Simulation summary

When SnSi₇Ge₈ (#115) is calculated with DFT-PBEsol, the bulk modulus is 78 GPa.

When SnWS₄ (#74) is calculated with MACE-MPA-0 (machine-learned potential), the bulk modulus is 36 GPa.

We ran MACE-MPA-0 (machine-learned potential) on C40 VSi₂ (#181) and found that its bulk modulus is 225 GPa. In experiments on it, the bulk modulus is 167.2 GPa (single crystal, Hill average of measured single-crystal elastic constants).

We ran PET-OMAD-S (machine-learned potential) on HfNb₂Si₃ (#65) and found that its bulk modulus is 155 GPa.